Q: What does B3LYP give for FeSi-type osmium monosilicide [No. 198] ((111) in-plane biaxial strain of +1%)?
A: The calculated energy gap is 1.5 eV.
In experiments on unstrained OsSi (cubic FeSi type, P213), the band gap is 0.34 eV (300 K).

Q: What does vdW-DF give for AgCuAl2 [Cm]?
A: The DOS near E_F (about ±0.2 eV) is 0.333 states/eV per atom and the ⟨v_F⟩ is 10.26 10⁵ m/s.

Q: What does revPBE give for fcc cobalt?
A: The DOS near E_F (about ±0.2 eV) is 1.194 states/eV per atom, the ⟨v_F⟩ is 3.692 10⁵ m/s, the degree of spin polarisation around E_F is -73.70 %, the Hill-averaged shear modulus G_H is 96.49 GPa, the Young's modulus (Voigt–Reuss–Hill average) is 249.0 GPa and the elastic stiffness c11 is 273.2 GPa.
In experiments on it, the Young's modulus is 199.7 GPa (β (fcc), 298 K) and the C11 is 225 GPa (298 K). In experiments on Co (P63/mmc), the shear modulus is 74.82 GPa (polycrystal, 298 K).

Q: What does DFT-PBEsol give for AuCu3-type ScIn3 ((111) in-plane biaxial strain of -0.5%) (remark: doubtful)?
A: The DOS near E_F (about ±0.2 eV) is 0.512 states/eV per atom and the ⟨v_F⟩ is 5.739 10⁵ m/s.

Q: What does optB88-vdW give for monoclinic HfSSe [No. 12]?
A: The mean atomic volume is 24 Å^3/atom.

Task: estimate the MACE-MPA-0 (machine-learned potential) result for hexagonal-diamond germanium [No. 194].
Answer: mean atomic volume 24 Å^3/atom
When Ge (Fd-3m) is measured, the volume is 22.64 Å³/atom (298 K, diffraction).

Q: What does DFT-PBEsol give for cubic SiGe7 [No. 215] ((110) in-plane biaxial strain of -1%)?
A: The lowest zone-centre optic mode frequency (negative when imaginary) is 67.64 cm^-1.

Task: estimate the DFT-PBEsol result for tetragonal In4Te2SeS [No. 119] ((001) in-plane biaxial strain of +4.5%).
Answer: mean atomic volume 28 Å^3/atom

Q: What does GFN1-xTB (tight binding) give for SnSiGe2 [P3m1] (+0.8% biaxial strain in the (0001) plane)?
A: The energy relative to the unstrained structure is 1.189 meV per atom and the mean in-plane stress σ_∥ (positive = tensile) is 0.927 GPa.

Task: estimate the DFT-r2SCAN result for rhombohedral Nb2CSi [No. 166] (under 10 GPa).
Answer: mean atomic volume 14 Å^3/atom

Q: What does MACE-MPA-0 (machine-learned potential) give for tetragonal CdHgO2 [No. 123]?
A: The mean atomic volume is 14 Å^3/atom.
Experimentally, CdHgO2 (C2/m) has a volume of 15.04 Å³/atom (diffraction).

Task: estimate the PET-MAD-S 1.6 (machine-learned potential) result for ScGa5N6 [P3m1].
Answer: mean atomic volume 12 Å^3/atom

Q: What does DFT-PBE give for a freestanding sheet of Ge2Se3S (with the lattice vectors of Sn2Se3S)?
A: The average nearest-neighbor distance ⟨d_NN⟩ is 2.603 Å, the z_max − z_min of the atomic positions is 2.926 Å and the mean bond length between the Ge site and its 6 nearest neighbours is 2.623 Å.

Q: What does DFT-PBE give for monoclinic Co3Ni5Si8 [No. 6] (-1% uniaxial deformation along [001])?
A: The length of lattice vector a is 5.211 Å, the lattice constant b is 3.217 Å, the c-axis lattice parameter is 11.47 Å, the density ρ is 6.000 g/cm3, the average nearest-neighbor distance ⟨d_NN⟩ is 2.279 Å and the shortest center-to-vertex distance in the Co coordination polyhedron is 2.253 Å.

Task: estimate the DFT-PBE result for orthorhombic RuIrNiCu [No. 25].
Answer: DOS near E_F (about ±0.2 eV) 1.017 states/eV per atom and ⟨v_F⟩ 2.999 10⁵ m/s

Task: estimate the CHGNet 0.3.0 (machine-learned potential) result for tetragonal Be12Pt [No. 139] (remark: without LO-TO splitting).
Answer: highest-frequency Γ mode without LO–TO splitting 670 cm^-1

Q: What does DFT-PBEsol give for cubic BaTi2SnO6 [No. 225] (with the lattice vectors of PbTi2SnO6) (remark: doubtful)?
A: The hole effective mass (harmonic mean over directions) is 0.799 m0.

Q: What does DFT-PBEsol give for ZnN2O6 [Pa-3] (-1.5% uniaxial strain along [111])?
A: The calculated energy gap is 3.4 eV.

Q: What does CHGNet 0.3.0 (machine-learned potential) give for monoclinic CsRbBi2F8 [No. 10] ((010) in-plane biaxial strain of -0.5%)?
A: The mean atomic volume is 19 Å^3/atom.

Q: What does PET-OMat-S (machine-learned potential) give for cubic Ru7Ni [No. 229]?
A: The elastic stiffness c11 is 58.31 GPa, the elastic stiffness c12 is 334.6 GPa and the elastic stiffness c44 is 137.2 GPa.

Q: What does MACE-MPA-0+D3(BJ) (machine-learned potential) give for rhombohedral GdGaAl2O6 [No. 146]?
A: The lowest zone-centre optic mode frequency (negative when imaginary) is 116.8 cm^-1.

Q: What does r2SCAN+D4 give for rock-salt lithium chloride?
A: The calculated energy gap is 7.6 eV.
In experiments on LiCl (Fm-3m), the band gap is 9.4 eV.

Task: estimate the PBE+D3(BJ) result for ZrHfS4 [P-6m2] (remark: doubtful).
Answer: DOS near E_F (about ±0.2 eV) 0.141 states/eV per atom

Task: estimate the DFT-PBEsol result for trigonal SrCdZnAs2 [No. 156] ((0001) in-plane biaxial strain of +2%).
Answer: mean atomic volume 24 Å^3/atom

Q: What does PET-MAD-S 1.6 (machine-learned potential) give for rhombohedral HgSnN2 [No. 160] (-1.2% uniaxial deformation along [11-20])?
A: The energy relative to the unstrained structure is 0.548 meV per atom and the σ_uniaxial (tensile > 0) is -0.970 GPa.

Q: What does PET-OMAD-S (machine-learned potential) give for rhombohedral Sc4YN5 [No. 166]?
A: The heat of formation is -2.0 eV/atom.

Q: What does DFT-r2SCAN give for HfZrO4 [I41/a] (+0.5% uniaxial strain along [001])?
A: The strain averaged over the two transverse directions is -0.052 %.

Q: What does HSE06@PBE give for 3R-tungsten disulphide (under 3 GPa)?
A: The calculated energy gap is 1.1 eV.
Experiment gives WS2 (3R, R3m) at ambient pressure an optical gap of 2.07 eV.

Q: What does MACE-MPA-0 (machine-learned potential) give for trigonal LaAgOSe [No. 156] (remark: doubtful)?
A: The heat of formation is -1.7 eV/atom.

Q: What does MACE-MPA-0 (machine-learned potential) give for rhombohedral NaLiNb2O6 [No. 146]?
A: The mean atomic volume is 12 Å^3/atom.

Q: What does LAK give for orthorhombic CoCu2Al3 [No. 42] (remark: doubtful: it includes the strain energy of another functional's geometry)?
A: The heat of formation is 0.0 eV/atom.

Task: estimate the DFT-PBE result for zinc-blende AlP [F-43m] (-0.8% uniaxial strain along [110]).
Answer: calculated lowest direct band-gap energy E_dir 3.232 eV
When unstrained AlP (zincblende, F-43m) is measured, the smallest direct gap is 3.62 eV (298 K).